First-principles data

Crystal  Space group  System  Method  Remark  Volume [Å³/atom]  observed
Ga4TeSeS2  P3m1, no. 156  uniaxial strain ∥ [1-100]: +2%  PET-OMAD-S+D3(BJ) (machine-learned potential)  -  23  -
Pb$_2$HfTiO$_6$  P4mm, tetragonal  -  r2SCAN+rVV10  -  13  -
LaAlO$_3$  I4/mcm, tetragonal  -3% [001] uniaxial strain  PBE  -  11  unstrained LaAlO3 (Pm-3m): volume 11.08 Å³/atom (diffraction)
Chevrel phase Mo$_6$InS$_8$  -  (0001)-plane biaxial strain: -0.75%  r2SCAN  -  18  -
monoclinic Cu$_6$Sn$_5$  -  (001)-plane biaxial strain: -1%  PBEsol  -  17  unstrained Cu6Sn5 (C2/c): volume 17.78 Å³/atom (diffraction)
AuCu3-type ScPd$_3$  -  -  r2SCAN  -  16  volume 15.63 Å³/atom (diffraction)
CdI2-type HfS$_2$  -  (0001)-plane biaxial strain: +1.5%  PBE+D3(BJ)  -  22  -
RuHfSr2O6  #124  ε_biax = +2.4% in the (001) plane  PBE  -  14  -
NbOCl$_3$  P$\bar{4}$2$_1$m, tetragonal  +3.6% [100] uniaxial strain  r2SCAN+D3(BJ)  -  23  unstrained NbOCl3 (P-421m): volume 23.43 Å³/atom (diffraction)
AlB2-type HfB2  P6/mmm  -1.5% uniaxial strain along [0001]  PET-OMat-S (machine-learned potential)  -  10  unstrained HfB2 (P6/mmm): volume 9.90 Å³/atom (diffraction)
LiAlW2O8  P2  -2.25% biaxial strain in the (100) plane  PET-OMAD-S (machine-learned potential)  -  10  -
MgMnTe2  P3m1  -  PBEsol  not the ground state  32  -
NaCuO  P4/mmm  -  WC  -  14  NaCuO (I4/m): volume 15.31 Å³/atom (diffraction)
wurtzite CuCl  P6$_3$mc, hexagonal  -2% [1$\bar{1}$00] uniaxial strain  PW91  -  20  unstrained CuCl (P63mc): volume 21.25 Å³/atom (diffraction)
Rb$_2$KNiO$_3$  P2$_1$/c, monoclinic  -  PBE+U  -  20  -
ordered Hf$_{0.5}$Ti$_{0.5}$Si  Cmmm, orthorhombic  -  LAK  -  16  -
ordered Zr$_{0.5}$Ti$_{0.5}$O$_2$  Cm, monoclinic  (001)-plane biaxial strain: +2%  PET-OMat-S+D3(BJ) (machine-learned potential)  doubtful  14  -
Ba2SrTi3O9  P-3m1  -  rigid-ion Morse (force field)  -  13  -
ordered Zr$_{0.5}$Ti$_{0.5}$N  P4/mmm, tetragonal  (001)-plane biaxial strain: -2.4%  PET-OMAD-S (machine-learned potential)  -  10  -
CdZnGa$_4$O$_8$  F$\bar{4}$3m, cubic  pressure: 20 GPa  SevenNet-l3i5 (machine-learned potential)  -  10  -
K$_2$BaSi$_4$  Ima2, orthorhombic  -  PBE  -  31  -
Ge  Cmcm, orthorhombic  -  PET-OMAD-S (machine-learned potential)  -  25  Ge (Fd-3m): volume 22.64 Å³/atom (298 K, diffraction)
FePdNiPt  P4/mmm, tetragonal  (001)-plane biaxial strain: -1.2%  MACE-MPA-0 (machine-learned potential)  -  14  -
Ge$_3$C  P3m1, trigonal  -1.6% [11$\bar{2}$0] uniaxial strain  GFN1-xTB (tight binding)  -  18  -
LaScAl$_2$O$_6$  P4/mmm, tetragonal  pressure: 10 GPa  PBE  -  10  -
LiZnSb  P4/nmm  -  rev-vdW-DF2  -  21  -
SrHfS$_3$  P3m1, trigonal  -  r2SCAN  -  23  -
Cu2AsBr  #156  -  PBEsol  -  20  -
ψ-Au$_3$In$_2$  -  -  PBEsol  -  21  -
CuIn  Pm-3m  -  MACE-MPA-0 (machine-learned potential)  -  18  -
ZrTiNb$_2$N$_4$  R3m, rhombohedral  (0001)-plane biaxial strain: +2%  PET-OMat-S (machine-learned potential)  -  11  -
ordered AlAs$_{0.875}$Sb$_{0.125}$  Pm, monoclinic  +2.4% [010] uniaxial strain  r2SCAN  -  24  -